crystal & symmetry & system & theory & remark & result & measured \\
\hline
Cd2ZnCl6 & P-3m1 & +1.5% uniaxial strain along [11-20] & r2SCAN+D3(BJ) & - & atomic volume 23.5 Å^3/atom & - \\
trigonal CdHgZn$_2$S$_4$ & #156 & +2% (10-10) biaxial strain & DFT-PBEsol & - & lowest zone-centre optic mode frequency (negative when imaginary) 30.86 cm⁻¹ & - \\
Ni8In3Bi & P-6m2 & - & DFT-PBE & - & calculated band gap 0.00 eV & - \\
rhombohedral TiNbC$_2$ & #166 & - & DFT-PBE & - & atomic volume 10.7 Å^3/atom & - \\
hexagonal Hf$_3$Ti$_2$Ga$_3$ & #193 & - & DFT-PBEsol & - & mean density of states in a window of roughly ±0.4 eV centred on E$_F$ 0.865 states/eV per atom; spin polarization ratio near the Fermi energy -4.57 %; largest on-site spin moment 0.206 μ_B & - \\
rhombohedral Zr$_5$C$_2$N$_3$ & #166 & - & PET-OMat-S (machine-learned potential) & - & lowest zone-centre optic mode frequency (negative when imaginary) 96.65 cm⁻¹ & - \\
orthorhombic Be$_3$ZnO$_4$ & #38 & +2.25% strain along [010], no Poisson relaxation & DFT-PBE & - & mean NN distance 1.675 Å; shortest bond length from Zn to its first coordination sphere 1.909 Å; longest Zn bond length in the first coordination shell 1.978 Å & - \\
tetragonal CuMgO2 & P4mm & P = 8 GPa & rev-vdW-DF2 & - & density 4.656 g/cm^3; mean NN distance 1.937 Å; shortest bond length from O to its first coordination sphere 1.919 Å; longest O bond length in the first coordination shell 2.013 Å; dilatation ΔV/V -18.47 % & - \\
InGa3S4 & P3m1 & - & PET-MAD-S 1.6+D3(BJ) (machine-learned potential) & - & G$_{Hill}$ 21.50 GPa; Young's modulus E in the Hill approximation 54.22 GPa; C11 107.9 GPa; C12 35.17 GPa; C13 12.47 GPa; C33 44.65 GPa & - \\
t-ZrO$_2$ & - & -2% (001) biaxial strain & rigid-ion Morse (force field) & doubtful & atomic volume 10.7 Å^3/atom & unstrained ZrO2 (P42/nmc): volume 11.16 Å³/atom (diffraction) \\
tetragonal SiSn & #119 & - & vdW-DF-cx & - & mean density of states in a window of roughly ±0.2 eV centred on E$_F$ 0.393 states/eV per atom; mean carrier speed at the Fermi energy 12.69 10⁵ m/s & - \\
LaYLu2O6 & Pm & -2% uniaxial strain along [100] & DFT-PBE & doubtful & m$_h$* (harmonic average over directions) 1.165 m₀ & - \\
monoclinic YScTa$_2$O$_8$ & #3 & uniaxial strain ∥ [010]: -1.6% & DFT-PBEsol & - & calculated band gap 4.11 eV & - \\
cubic Cs$_2$PdCl$_6$ & #225 & - & DFT-r2SCAN & - & lowest zone-centre optic mode frequency (negative when imaginary) 52.96 cm⁻¹ & - \\
tetragonal Mn$_6$GaGe & #123 & - & DFT-PBEsol & - & mean density of states in a window of roughly ±0.2 eV centred on E$_F$ 1.224 states/eV per atom; spin polarization ratio near the Fermi energy 32.97 %; largest on-site spin moment 1.929 μ_B & - \\
rhombohedral AlInN$_2$ & #166 & uniaxial strain ∥ [0001]: +1.5% & DFT (LDA) & - & mean ε$_{trans}$ -0.251 % & - \\
rutile (TiO$_2$) & - & +1% (001) biaxial strain & TPSS & - & atomic volume 10.8 Å^3/atom & unstrained TiO2 (P42/mnm): volume 10.41 Å³/atom (diffraction) \\
orthorhombic WMo$_3$S$_8$ & #25 & biaxially strained by +2% in the (010) plane, cell otherwise fixed & rev-vdW-DF2 & - & strain energy 12.04 meV atom⁻¹; mean in-plane stress σ$_∥$ (positive = tensile) 5.195 GPa & - \\
antifluorite K$_2$Se & - & - & DFT-r2SCAN & - & melting point 977.2 K & melting point 800 °C, or 1073 K \\
hexagonal KZnP & #194 & +2% (0001) biaxial strain & GW (G₀W₀@PBEsol) & - & calculated minimum vertical band gap 1.356 eV & - \\
monoclinic GeSi$_7$ & #12 & +0.75% (010) biaxial strain & MACE-MPA-0 (machine-learned potential) & - & strain energy 1.345 meV atom⁻¹; mean in-plane stress σ$_∥$ (positive = tensile) 1.338 GPa & - \\
rhombohedral Zn$_2$HfSnO$_6$ & #146 & - & DFT-PBE & - & calculated minimum vertical band gap 2.511 eV & - \\
Zr2TiMoN4 & I-4m2 & - & DFT (LDA) & doubtful: it includes the strain energy of another functional's geometry & ΔE$_f$ -1.78 eV per atom & - \\
tetragonal LiSrGaP$_2$ & #119 & uniaxial strain ∥ [110]: +1% & GW (G₀W₀@PBE) & - & calculated minimum vertical band gap 1.389 eV & - \\